Calculated properties

## orthorhombic yttrium aluminum gallium nitride YAl2GaN4 (space group Pmm2)
r2SCAN results
theoretical minimum direct band gap: 2.961 eV

## CdI2-type silicon disulfide
rev-vdW-DF2 results
theoretical minimum direct band gap: 1.939 eV

## tetragonal barium silver sulfide BaAg2S2 (space group I4_1/amd)
HSE06 results
theoretical minimum direct band gap: 3.230 eV

## tetragonal Tl2CaGeS4 (space group I-42m)
evGW0@PBEsol results
theoretical minimum direct band gap: 1.978 eV

## trigonal Mg3Cd3Se2Te4 (space group P3m1)
DD-RSH-CAM results
theoretical minimum direct band gap: 2.147 eV

## SiGe (space group Imm2), -0.8% biaxial strain in the (001) plane
GW (G₀W₀@r2SCAN) results
theoretical minimum direct band gap: 1.022 eV

## Mg2V2O7 (space group C2/m)
HSEsol results
theoretical minimum direct band gap: 4.304 eV

## hexagonal La2O3 (space group P-3m1), -1% uniaxial strain along [1-100]
HSE06 results
theoretical minimum direct band gap: 5.405 eV
lab value: La2O3 (C-form, Ia-3): optical gap 5.6 eV (film, onset of strong absorption, UV absorption edge)

## Cd5ZnSeS3Te2 (space group Cm), -3% biaxial strain in the (010) plane
rev-vdW-DF2 results
theoretical minimum direct band gap: 0.556 eV

## inverse perovskite Ca3SnO, uniaxial [111] strain of -1.5%
HSE06 results
theoretical minimum direct band gap: 0.410 eV
E_strain: 2.059 meV/atom
axial stress under uniaxial loading (tensile positive): -1.970 GPa

## trigonal CsRbTeF6 (space group P3), -1% (0001) biaxial strain
HSE06 results
theoretical minimum direct band gap: 6.173 eV

## monoclinic Cu2SiSTeSe (space group P2_1)
AM05 results
theoretical minimum direct band gap: 0.815 eV

## orthorhombic barium copper hafnium selenide BaCu2HfSe4 (space group I222)
HSE06 results
theoretical minimum direct band gap: 2.308 eV

## rhombohedral TiSi3C4 (space group R3m), at a pressure of 16 GPa
HSE06 results
theoretical minimum direct band gap: 2.388 eV

## rhombohedral ScNaSSe (space group R3m)
r2SCAN results
theoretical minimum direct band gap: 2.511 eV

## monoclinic PdSeO3 (palladium selenite) (space group P2_1/m), -2.4% (001) biaxial strain
HSE06 results
theoretical minimum direct band gap: 3.039 eV

## B5PAsSb3 (space group R3m), +0.75% biaxial strain in the (10-10) plane
B3LYP results
theoretical minimum direct band gap: 2.250 eV

## tetragonal copper scandium aluminum sulfide Cu2ScAlS4 (space group I-42m)
HSE06 results
theoretical minimum direct band gap: 2.813 eV
reciprocal of the direction-averaged inverse hole effective mass: 1.175 m₀

## cubic lead aluminum tantalum oxide Pb2AlTaO6 (space group Fm-3m)
HSE06 results
theoretical minimum direct band gap: 3.757 eV
reciprocal of the direction-averaged inverse hole effective mass: 0.435 m₀

## orthorhombic ordered Ga0.8Al0.2Sb (space group Imm2), [001], [010] shear strain component = +2.25%
HSE06 results
theoretical minimum direct band gap: 0.897 eV
E_strain: 1.984 meV/atom
τ_shear: 0.974 GPa
lab value: Ga0.8Al0.2Sb (alloy, F-43m): band gap 0.94 eV (300 K, cast ingot, p-type 8.6e17 to 2.8e18 cm-3, optical)

## monoclinic Te3SeO8 (space group C2), at a pressure of 2 GPa
HSE06 results
theoretical minimum direct band gap: 4.270 eV

## Al4CN2O (space group I-42m), at 6 GPa
r2SCAN results
theoretical minimum direct band gap: 3.028 eV

## trigonal ordered ZnSe0.5Te0.5 (space group P3m1), at a pressure of 2 GPa
RS-DDH results
theoretical minimum direct band gap: 1.556 eV
lab value: ZnSe0.5Te0.5 (alloy, F-43m) at ambient pressure: band gap 2.3 eV

## cubic Ca3AsBr3 (space group Pm-3m)
HSE06 results
theoretical minimum direct band gap: 2.541 eV

## monoclinic ordered Ga0.4Al0.6As (space group Cm), uniaxial [100] strain of -0.8%
r2SCAN results
theoretical minimum direct band gap: 1.859 eV

## rhombohedral yttrium tungsten nitride YWN3 (space group R3c), uniaxial [11-20] strain of -3%
r2SCAN results
theoretical minimum direct band gap: 1.842 eV

## MgCu2HfTe4 (space group I-42m), -1% biaxial strain in the (001) plane
PBEsol results
theoretical minimum direct band gap: 0.775 eV

## monoclinic lead tin sulfide PbSnS3 (space group C2/m), cell parameters taken from BaSnS3
HSE06 results
theoretical minimum direct band gap: 1.418 eV
lab value: unstrained PbSnS3 (orthorhombic, Pnma): band gap 1.05 eV

## rhombohedral Ca2AuO2Br (space group R-3m), -3% (0001) biaxial strain
HSE06 results
theoretical minimum direct band gap: 3.967 eV
E_strain: 14.96 meV/atom
average of the two in-plane principal stresses (tension taken as positive): -4.143 GPa

## wurtzite zinc telluride, -2.4% (10-10) biaxial strain
DD-r2SCANH results
theoretical minimum direct band gap: 2.476 eV
lab value: ZnTe (P63mc): band gap 2.3 eV (nanostructure, micro-photoluminescence of single nanowires at room temperature)

## trigonal rubidium mercury scandium fluoride RbHgScF6 (space group P312), uniaxially strained by +2.4% along [11-20], zero transverse strain
LDA results
theoretical minimum direct band gap: 3.322 eV

## Mg2AuGaSe4 (space group I-42m), at 4 GPa
AM05 results
theoretical minimum direct band gap: 1.148 eV